[r2SCAN] LaCu5In7 (Imm2): volume = 19 Å³ per atom
[r2SCAN+U] BiNiV2O8 (P-3m1): volume = 14 Å³ per atom
[r2SCAN+U] CrV2O6 (P42/mnm): volume = 10 Å³ per atom
[r2SCAN] Ag2RhF5 (Cmcm): volume = 16 Å³ per atom
[r2SCAN+rVV10] Rb4AuOBr (I4mm): volume = 36 Å³ per atom
[r2SCAN] La2Ni3IrSb4 (P-4m2): volume = 21 Å³ per atom
[r2SCAN+rVV10] RbKNa2Se2 (P4mm): volume = 29 Å³ per atom
[r2SCAN] Hf2Ti3Ni2 (C2/m): volume = 17 Å³ per atom
[r2SCAN] La2CoRu3Ga4 (P-4m2): volume = 19 Å³ per atom
[r2SCAN+rVV10] SrCa2Sn3Te6 (C2/m): volume = 33 Å³ per atom
[r2SCAN] CaRuBN (P4/nmm): volume = 13 Å³ per atom
[r2SCAN] CoRuIr2 (P4/mmm): volume = 13 Å³ per atom
[r2SCAN] BaPd3P2 (C2/m): volume = 20 Å³ per atom
[r2SCAN] Sc8AsTe4Se3 (R-3m): volume = 23 Å³ per atom
[r2SCAN] Cr5MnCo6 (Cmmm): volume = 11 Å³ per atom
[r2SCAN] Y3Mg2Cu3 (P63/mcm): volume = 21 Å³ per atom
[r2SCAN] PuTaN3 (Pnma): volume = 12 Å³ per atom
[r2SCAN] Rb2PtF6 (P-3m1): volume = 16 Å³ per atom
[r2SCAN] NbB (Pnma): volume = 11 Å³ per atom [measured: NbB (Cmcm): volume = 11.39 Å³/atom (diffraction)]
[r2SCAN+rVV10] Rb2LiSbBr6 (Fm-3m): volume = 32 Å³ per atom
[r2SCAN] Sc2S3 (C2/c): volume = 21 Å³ per atom
[r2SCAN] Cu4Au5Zn (P4/mmm): volume = 15 Å³ per atom
[r2SCAN] Ca3MgRh (C2/m): volume = 29 Å³ per atom
[r2SCAN] BaCaTaN3 (Cmcm): volume = 17 Å³ per atom
[r2SCAN+rVV10] BaCu2AlSe4 (I222): volume = 24 Å³ per atom
[r2SCAN] Rb3Li2GaF9 (P-3m1): volume = 14 Å³ per atom
[r2SCAN] Hf6RhSb2 (P-62m): volume = 21 Å³ per atom
[r2SCAN+rVV10] NiGa2Se4 (P-3m1): volume = 23 Å³ per atom
[r2SCAN] Ni2PtS4 (Imma): volume = 16 Å³ per atom
[r2SCAN] La2PtCu3Sn4 (P-4m2): volume = 22 Å³ per atom
[r2SCAN] Pd12Cu3Au (P4/mmm): volume = 14 Å³ per atom
[r2SCAN+rVV10] Fr2Zn2S3 (C2/m): volume = 28 Å³ per atom